{"formula": "LiDyPdBi", "sg": "F-43m", "xc": "a learned potential, at 300 K with vibrations, on a structure that the potential relaxed and DFT didn't", "finite-temperature volume V at 300 K (MLIP, vibrations included) [A^3/atom]": 20.27}
{"formula": "Y-Zn-Ga compound Y3Zn6Ga5", "sg": "Immm", "xc": "a learned potential, at 300 K with vibrations, on a structure that the potential relaxed and DFT didn't", "finite-temperature volume V at 300 K (MLIP, vibrations included) [A^3/atom]": 18.19}
{"formula": "rhodium cadmium zinc boride (Rh5Cd2ZnB2)", "sg": "P4/mbm", "xc": "a learned potential, at 300 K with vibrations, on a structure that the potential relaxed and DFT didn't", "finite-temperature volume V at 300 K (MLIP, vibrations included) [A^3/atom]": 13.10}
{"formula": "filled skutterudite LaOs4P12", "xc": "a learned potential, at 300 K with vibrations, on a structure that the potential relaxed and DFT didn't", "finite-temperature volume V at 300 K (MLIP, vibrations included) [A^3/atom]": 15.59}
{"formula": "magnesium zirconium nickel boride (Mg2ZrNi9B6)", "sg": "C222", "xc": "a learned potential, at 300 K with vibrations, on a structure that the potential relaxed and DFT didn't", "finite-temperature volume V at 300 K (MLIP, vibrations included) [A^3/atom]": 10.15}
{"formula": "calcium rhodium antimonide (Ca5Rh6Sb6)", "sg": "Im-3m", "xc": "a learned potential, at 300 K with vibrations, on a structure that the potential relaxed and DFT didn't", "finite-temperature volume V at 300 K (MLIP, vibrations included) [A^3/atom]": 21.36}
{"formula": "lanthanum palladium germanide (La2Pd3Ge4)", "sg": "Cmcm", "xc": "a learned potential, at 300 K with vibrations, on a structure that the potential relaxed and DFT didn't", "finite-temperature volume V at 300 K (MLIP, vibrations included) [A^3/atom]": 19.91}
{"formula": "sodium zirconium nitride (NaZr3N4)", "sg": "Pm-3m", "xc": "a learned potential, at 300 K with vibrations, on a structure that the potential relaxed and DFT didn't", "finite-temperature volume V at 300 K (MLIP, vibrations included) [A^3/atom]": 11.83}
{"formula": "zirconium cobalt carbide (ZrCoC2)", "sg": "Amm2", "xc": "a learned potential, at 300 K with vibrations, on a structure that the potential relaxed and DFT didn't", "finite-temperature volume V at 300 K (MLIP, vibrations included) [A^3/atom]": 10.60}
{"formula": "LiLa3Sb2Te2", "sg": "P4/mmm", "xc": "a learned potential, at 300 K with vibrations, on a structure that the potential relaxed and DFT didn't", "finite-temperature volume V at 300 K (MLIP, vibrations included) [A^3/atom]": 33.35}
{"formula": "aluminum iridium tantalum oxide (AlIrTa2O8)", "sg": "Imm2", "xc": "a learned potential, at 300 K with vibrations, on a structure that the potential relaxed and DFT didn't", "finite-temperature volume V at 300 K (MLIP, vibrations included) [A^3/atom]": 10.78}
{"formula": "lithium yttrium palladium antimonide (Li4Y3Pd4Sb4)", "sg": "P-43m", "xc": "a learned potential, at 300 K with vibrations, on a structure that the potential relaxed and DFT didn't", "finite-temperature volume V at 300 K (MLIP, vibrations included) [A^3/atom]": 19.26}
{"formula": "magnesium iridium germanide (MgIrGe)", "sg": "Pnma", "xc": "a learned potential, at 300 K with vibrations, on a structure that the potential relaxed and DFT didn't", "finite-temperature volume V at 300 K (MLIP, vibrations included) [A^3/atom]": 16.34}
{"formula": "strontium lanthanum technetium silicide (SrLaTc4Si4)", "sg": "Cmmm", "xc": "a learned potential, at 300 K with vibrations, on a structure that the potential relaxed and DFT didn't", "finite-temperature volume V at 300 K (MLIP, vibrations included) [A^3/atom]": 18.24}
{"formula": "W2Te3O15", "sg": "R-3c", "xc": "a learned potential, at 300 K with vibrations, on a structure that the potential relaxed and DFT didn't", "finite-temperature volume V at 300 K (MLIP, vibrations included) [A^3/atom]": 11.73}
{"formula": "Pd-Ga compound Pd5Ga3", "sg": "Pbam", "xc": "a learned potential, at 300 K with vibrations, on a structure that the potential relaxed and DFT didn't", "finite-temperature volume V at 300 K (MLIP, vibrations included) [A^3/atom]": 14.46, "experimental value": "volume = 14.35 Å³/atom (diffraction)"}
{"formula": "cesium lanthanum copper selenide (CsLa2CuSe4)", "sg": "Cmcm", "xc": "a learned potential, at 300 K with vibrations, on a structure that the potential relaxed and DFT didn't", "finite-temperature volume V at 300 K (MLIP, vibrations included) [A^3/atom]": 29.99, "experimental value": "volume = 29.83 Å³/atom (diffraction)"}
{"formula": "Pr-Mg-Cu compound PrMgCu2", "sg": "P6_3/mmc", "xc": "a learned potential, at 300 K with vibrations, on a structure that the potential relaxed and DFT didn't", "finite-temperature volume V at 300 K (MLIP, vibrations included) [A^3/atom]": 19.89}
{"formula": "scandium magnesium rhodium phosphide (ScMg4Rh6P6)", "sg": "Im-3m", "xc": "a learned potential, at 300 K with vibrations, on a structure that the potential relaxed and DFT didn't", "finite-temperature volume V at 300 K (MLIP, vibrations included) [A^3/atom]": 15.05}
{"formula": "rhodium zinc gallium boride (Rh5Zn2GaB2)", "sg": "P4/mbm", "xc": "a learned potential, at 300 K with vibrations, on a structure that the potential relaxed and DFT didn't", "finite-temperature volume V at 300 K (MLIP, vibrations included) [A^3/atom]": 12.34}
{"formula": "Pr-Pd-Hg-Tl compound PrPd2Hg4Tl3", "sg": "I-4m2", "xc": "a learned potential, at 300 K with vibrations, on a structure that the potential relaxed and DFT didn't", "finite-temperature volume V at 300 K (MLIP, vibrations included) [A^3/atom]": 23.42}
{"formula": "Li2Mg4Hf9N14", "sg": "P-3m1", "xc": "a learned potential, at 300 K with vibrations, on a structure that the potential relaxed and DFT didn't", "finite-temperature volume V at 300 K (MLIP, vibrations included) [A^3/atom]": 11.18}
{"formula": "Nb5B3C", "sg": "Cmcm", "xc": "a learned potential, at 300 K with vibrations, on a structure that the potential relaxed and DFT didn't", "finite-temperature volume V at 300 K (MLIP, vibrations included) [A^3/atom]": 12.25}
{"formula": "yttrium zinc aluminum phosphide (YZn4Al4P8)", "sg": "P-3m1", "xc": "a learned potential, at 300 K with vibrations, on a structure that the potential relaxed and DFT didn't", "finite-temperature volume V at 300 K (MLIP, vibrations included) [A^3/atom]": 20.01}
{"formula": "vanadium cobalt boride (VCoB3)", "sg": "Cmcm", "xc": "a learned potential, at 300 K with vibrations, on a structure that the potential relaxed and DFT didn't", "finite-temperature volume V at 300 K (MLIP, vibrations included) [A^3/atom]": 7.84, "experimental value": "volume = 7.95 Å³/atom (diffraction)"}
{"formula": "monoclinic Li2TiO3", "xc": "a learned potential, at 300 K with vibrations, on a structure that the potential relaxed and DFT didn't", "finite-temperature volume V at 300 K (MLIP, vibrations included) [A^3/atom]": 8.93, "experimental value": "volume = 8.86 Å³/atom (diffraction)"}
{"formula": "Li3FeO4", "sg": "Cmmm", "xc": "a learned potential, at 300 K with vibrations, on a structure that the potential relaxed and DFT didn't", "finite-temperature volume V at 300 K (MLIP, vibrations included) [A^3/atom]": 8.19}
{"formula": "yttrium antimonide (Y4Sb3)", "sg": "I-43d", "xc": "a learned potential, at 300 K with vibrations, on a structure that the potential relaxed and DFT didn't", "finite-temperature volume V at 300 K (MLIP, vibrations included) [A^3/atom]": 27.24, "experimental value": "volume = 26.47 Å³/atom (diffraction)"}
{"formula": "Nd4N3H", "sg": "Pm-3m", "xc": "a learned potential, at 300 K with vibrations, on a structure that the potential relaxed and DFT didn't", "finite-temperature volume V at 300 K (MLIP, vibrations included) [A^3/atom]": 16.52}
{"formula": "Ni3Si7P10", "sg": "Pmm2", "xc": "a learned potential, at 300 K with vibrations, on a structure that the potential relaxed and DFT didn't", "finite-temperature volume V at 300 K (MLIP, vibrations included) [A^3/atom]": 17.25}
{"formula": "yttrium niobium germanide (Y2Nb3Ge4)", "sg": "P2_1/c", "xc": "a learned potential, at 300 K with vibrations, on a structure that the potential relaxed and DFT didn't", "finite-temperature volume V at 300 K (MLIP, vibrations included) [A^3/atom]": 18.71}
{"formula": "Ho-Hg compound HoHg", "sg": "Pm-3m", "xc": "a learned potential, at 300 K with vibrations, on a structure that the potential relaxed and DFT didn't", "finite-temperature volume V at 300 K (MLIP, vibrations included) [A^3/atom]": 24.51, "experimental value": "volume = 24.23 Å³/atom (diffraction)"}